Computed values

[optPBE-vdW] Bi2Sb4S4Te5 (Cm, No. 8), free-standing 2D crystal, number of layers: 1: calculated minimum direct band gap = 0.779 eV
[PBE0@PBE] monoclinic GaTe (C2/m), sheet, 2 layers: calculated minimum direct band gap = 2.650 eV [observed: GaTe (C2/m): band gap = 1.67 eV (nanostructure, 4 layers, room-temperature photoluminescence peak)]
[HSE06+D3] Hf2ZrS2Se4 (C2/m), sheet, 2 layers: calculated minimum direct band gap = 1.476 eV, hole eff. mass (directional harmonic avg.) = 0.211 m_0
[HISS] 2H-YCuO2 (11-20) surface, thickness t = 3.5 Å: calculated minimum direct band gap = 4.367 eV
[HSEsol] K2MgGeSe4, (100) slab, roughly 12 angstroms thick, using the ordered phase's crystallographic axes: calculated minimum direct band gap = 3.034 eV
[HSE06] R-Nb2O5 (C2/m), (010) surface, 3.8 Å film: calculated minimum direct band gap = 4.449 eV [observed: bulk Nb2O5 (orthorhombic T-phase, Pbam): band gap = 3.42 eV (powder, UV-vis spectroscopy)]
[HSE12] Zn3Se2Te (Cc), (010) surface, 18.4 Å film: calculated minimum direct band gap = 2.743 eV
[TASK] CaC4O4 (I4_1/amd, No. 141): calculated minimum direct band gap = 5.000 eV
[HSE06] InAl3AsSb3 (010) surface (Cm, No. 8), thickness t = 8.7 Å: calculated minimum direct band gap = 1.783 eV
[r²SCAN] Sr2AlGeAs (100) surface (P2_1/m, No. 11), thickness t = 14.6 Å: calculated minimum direct band gap = 0.677 eV
[r2SCAN+D3(BJ)] α-ZrNCl (Pmmn), sheet, 3 layers: calculated minimum direct band gap = 2.242 eV [observed: bulk ZrNCl (R-3m): smallest direct gap = 3.4 eV (at an unstated temperature, by optical absorption)]
[r²SCAN] wolframite-type ScNbO4 (P2/c), (010) surface, 17.0 Å film: calculated minimum direct band gap = 4.067 eV [observed: bulk ScNbO4 (monoclinic wolframite-type, P2/c): band gap = 4.8 eV (powder, UV-vis diffuse reflectance)]